scandium indium aluminum oxide (ScIn2AlO6) (R3, #146), at 15 GPa by HSE06 → calculated band gap 5.03 eV
GaAlN2 (P3m1), +1.5% biaxial strain in the (0001) plane, other dimensions held by HSE06@PBE → calculated band gap 3.76 eV
indium aluminum antimonide (InAlSb2) (I-42d, #122), +2% biaxial strain in the (001) plane by PBEsol (remark: without LO-TO splitting) → top zone-centre optical mode 298 cm⁻¹
tungsten molybdenum sulfide (WMoS4) (P-6m2, #187), +1.8% shear strain between [1-100] and [0001] by PBE+D3(BJ) → harmonic mean of the directional hole effective masses 0.674 m₀, strain energy E_s 0.374 meV per atom, σ_shear 0.385 GPa
La-Gd-Ru-Sn compound LaGdRu6Sn4 (P6/mmm, #191) by PBEsol → net magnetic moment μ 0.45 Bohr magnetons per atom
gallium aluminum phosphide (Ga3AlP4) (Amm2, #38), at 6 GPa by LDA → harmonic mean of the directional hole effective masses 0.251 m₀
YSi (Fm-3m) by PBE → formation energy -0.47 eV atom⁻¹ [experiment: YSi (Cmcm): formation enthalpy = -135 kJ/mol (298 K)]
silicon carbide (SiC) (P3m1, #156), +3% uniaxial strain along [0001] by EDIP (force field) → strain energy E_s 11.65 meV per atom, σ_uniaxial (tensile > 0) 12.01 GPa
Cd3STe2 (Cm), -1.2% biaxial strain in the (001) plane by r²SCAN → length of lattice vector a 19.20 Å, unit-cell edge length b 4.429 Å, unit cell dimension c 9.085 Å, crystal density 5.518 g/cm^3, mean nearest-neighbour distance 2.660 Å, minimum distance from S to its nearest neighbors 2.548 Å
hafnium ditelluride (HfTe2) (P-3m1, #164) by PBE+D3(BJ) (remark: without LO-TO splitting) → top zone-centre optical mode 185 cm⁻¹
Ba2SrZr3O9 (P4/mmm) by PBEsol → formation energy -3.40 eV atom⁻¹
Sn5Ge5Si6 (Cm, #8) by PET-OMat-S (machine-learned potential) → formation energy 0.14 eV atom⁻¹
rock-salt zinc oxide by LDA → ΔE relative to the ZB phase 113.3 meV per atom
Al4Sb3As (P-43m, #215) by PBE (remark: doubtful) → ε_∞ (isotropic average) 11.80
WMoS2Se2 (P3m1), at 2 GPa by WC → calculated minimum direct energy gap 1.248 eV [experiment: WMoS2Se2 (alloy, P63/mmc): optical gap = 1.74 eV (nanostructure, UV-Vis absorbance)]
zinc silicon nitride (ZnSiN2) (Ima2, #46) by r²SCAN → crystal density 4.257 g/cm^3, mean nearest-neighbour distance 1.774 Å, length of lattice vector a 5.352 Å, unit-cell edge length b 7.030 Å, unit cell dimension c 5.038 Å, Si-site bond length averaged over the 4 nearest neighbours 1.735 Å
chromium iron oxide (CrFeO3) (R32, #155) by PET-OMat-S (machine-learned potential) → B_0 193 GPa
Pt2GeSi (Pmm2, #25) by PBEsol → calculated band gap 0.00 eV
ScGe2SbTe5 (P3m1, #156), +3% biaxial strain in the (0001) plane by HSE06 → calculated minimum direct energy gap 0.610 eV
indium gallium aluminum nitride (InGa6AlN8) (Pm, #6), -0.5% biaxial strain in the (010) plane by PET-OMat-S (machine-learned potential) → strain energy E_s 0.676 meV per atom, avg. in-plane stress (+ = tension) -1.762 GPa
hcp Ni (P63/mmc), +0.8% uniaxial strain along [1-100] by MEAM (force field) (remark: without LO-TO splitting) → top zone-centre optical mode 308 cm⁻¹
strontium iron tantalum oxide (Sr2FeTaO6) (P4/mmm, #123) by r²SCAN → formation energy -2.93 eV atom⁻¹
Ruddlesden–Popper Li2La2Ti3O10 by PBEsol → average volume per atom 11.4 Å³ per atom
HfSnSe4 (P-3m1) by GW (G₀W₀@LDA) → calculated band gap 0.63 eV
gadolinium nickel phosphide (Gd2Ni7P4) (Pmn2_1, #31) by PBE+U → maximum spin magnetic moment on a single atom 6.890 Bohr magnetons
L10 PtZn (P4/mmm, #123) by PBEsol → DOS within ~0.2 eV of E_F 0.216 states/eV per atom, ⟨v_F⟩ 11.35 10⁵ m/s
PbCd4S4Se (I-4m2, #119), -3% biaxial strain in the (100) plane by PBE+D3 → effective mass of electrons 0.23 m₀
indium gallium aluminum nitride (InGaAlN3) (P3m1, #156) by PET-OMAD-S+D3(BJ) (machine-learned potential) → average volume per atom 12.2 Å³ per atom
Cu5NiSn2 (Amm2), at 10 GPa by RPBE → calculated band gap 0.00 eV
hafnium tantalum carbide (Hf2Ta3C5) (R-3m, #166), +1% uniaxial strain along [1-100], other dimensions held by PBEsol → DOS within ~0.2 eV of E_F 0.257 states/eV per atom, strain energy E_s 1.768 meV per atom, σ_uniaxial (tensile > 0) 5.718 GPa
SnSiO4 (F-43m, #216), at 2 GPa by rigid-ion Morse (force field) → average volume per atom 22.1 Å³ per atom
lead tin selenide (PbSnSe3) (R3m, #160) by LDA → lowest optical-branch frequency at the BZ center (negative for an imaginary mode) 39.82 cm⁻¹